First-principles data

Br6Pb2Sn (space group R-3m, no. 166), under 4 GPa pressure
functional: RS-DDH
calculated smallest direct gap: 2.930 eV

cubic BaFeO3, under 3 GPa pressure
functional: WC
net magnetic moment: 0.70 μB/atom
measured: BaFeO3 (cubic perovskite, Pm-3m) at ambient pressure: saturation moment per atom 0.7 μB (powder, in a saturating field, magnetisation)

K2NbO6Ta (space group Imm2, no. 44)
functional: N12
mean electronic relative permittivity: 5.322
long-wavelength refractive index (mean over directions): 2.307
measured: KTa0.5Nb0.5O3 (alloy): refractive index 2.275 (film, at 488 nm)

TaVC (space group Cm)
functional: DFT (PBEsol)
remark: without LO-TO splitting
highest zone-center phonon frequency: 772 cm-1

NiAs-type BaO (space group P6_3/mmc, no. 194), uniaxial strain ε = -1.2% along [1-100]
functional: PBEsol+D3(BJ)+SOC
energy relative to the unstrained cell: 0.664 meV/atom
uniaxial stress, positive in tension: -0.913 GPa

Ga2NiV (space group P4/mmm, no. 123)
functional: HSE06 hybrid DFT
density of states within about 0.2 eV of the Fermi level: 0.337 states/eV per atom
mean Fermi velocity: 5.327 10⁵ m/s
shear modulus (Hill average): 74.51 GPa
Young's modulus (Hill average): 195.0 GPa
elastic constant C11: 286.1 GPa
elastic constant C12: 79.80 GPa

C2F4LuSc3 (space group Cm, no. 8)
functional: r2SCAN+SOC
remark: doubtful
mean electron effective mass: 0.66 m_e

H5IrSr2 (space group I4mm, no. 107)
functional: HSE06 hybrid DFT
calculated band gap: 1.17 eV

Al2GaInN4 (space group Pmm2, no. 25)
functional: r2SCAN meta-GGA
static dielectric constant: 9.5

As2BiCsZn4 (space group P4/mmm, no. 123), uniaxially strained by +2% along [001], zero transverse strain
functional: DFT (PBEsol)
calculated band gap: 0.00 eV

AsNiRh (space group F-43m, no. 216)
functional: vdW-DF2
remark: doubtful: it includes the strain energy of another functional's geometry
formation energy: 0.10 eV/atom

AlN (space group R3m), -1.6% uniaxial strain along [0001]
functional: DFT (PBEsol)
energy relative to the unstrained cell: 3.249 meV/atom
uniaxial stress, positive in tension: -6.081 GPa

AuBa2Pt (space group Amm2, no. 38), under 6 GPa pressure
functional: HSE12s
volume: 28.3 Å³/atom

TaNbCSe2 (space group P3m1)
functional: PBEsol+DMFT
largest lasting moment of a d shell in the paramagnet: 0.000 μB
largest instantaneous moment of a d shell: 1.672 μB
mass enhancement of the quasiparticles: 1.029

ZrNi2B2 (space group I4/mmm)
functional: SevenNet-l3i5 (machine-learned potential)
bulk modulus: 214 GPa

Nb4Se3S (space group P-6m2), at 5 GPa
functional: r2SCAN meta-GGA
volume: 16.9 Å³/atom